Calculated properties

We ran HSE06 on Lu2MoO6 [C2/c] and found that its computed least direct gap is 3.46 eV, its density is 8.14 g/cm³ and its energy above competing phases is 19 meV/atom. When inverse spinel Mg₂O₄Sn [Imma, #74] is calculated with HSE06, the computed least direct gap is 4.48 eV and the computed band gap with spin-orbit coupling is 4.48 eV. We ran HSE06 on BaGe₂P₂ [P4₂mc, #105] and found that its computed least direct gap is 1.30 eV. When CrNa₂O₄ [Cmcm, #63] is calculated with HSE06, the computed least direct gap is 4.28 eV. When HfK₂O₉Si₃ [P6₃/m, #176] is calculated with HSE06, the computed least direct gap is 6.78 eV, the computed band gap with spin-orbit coupling is 6.58 eV, the density is 3.77 g/cm³ and the energy above competing phases is -15 meV/atom. We ran HSE06 on AsBr₂Li₅S₄ [Amm2, #38] and found that its computed least direct gap is 3.30 eV. We ran HSE06 on InSbSe [Pnma] and found that its computed least direct gap is 1.60 eV. When zinc-blende BN is calculated with HSE06, the computed least direct gap is 10.59 eV. When BN (hexagonal (h-BN), P63/mmc) is measured, the smallest direct gap is 6.4 eV (film, 300 K, photocurrent spectroscopy). We ran HSEsol on ScInTe3 [Cmc21] and found that its computed least direct gap is 1.29 eV, its computed band gap with spin-orbit coupling is 0.84 eV, its density is 5.52 g/cm³ and its energy above competing phases is 16 meV/atom. When AlSe [R3m] is calculated with HSE06, the computed least direct gap is 3.05 eV. When Ga3SiCN3 [P3m1] is calculated with HSE06+D3, the computed least direct gap is 3.68 eV, the density is 5.59 g/cm³ and the energy above competing phases is 63 meV/atom. We ran HSE06 on TlYP2Se6 [P21] and found that its computed least direct gap is 2.34 eV. We ran HSE06 on AlCu₂InSSe₃ [P1, #1] and found that its computed least direct gap is 1.60 eV. When Mg2HgZnTe4 [I-42m] is calculated with HSE06, the computed least direct gap is 1.90 eV and the computed band gap with spin-orbit coupling is 1.61 eV. We ran HSE06 on Ag2SnTe2S [Cmc21] and found that its computed least direct gap is 0.64 eV. When tetradymite-type Bi₂SeTe₂ is calculated with HSE06, the computed least direct gap is 0.76 eV. Measurements on it find a band gap of 0.3 eV.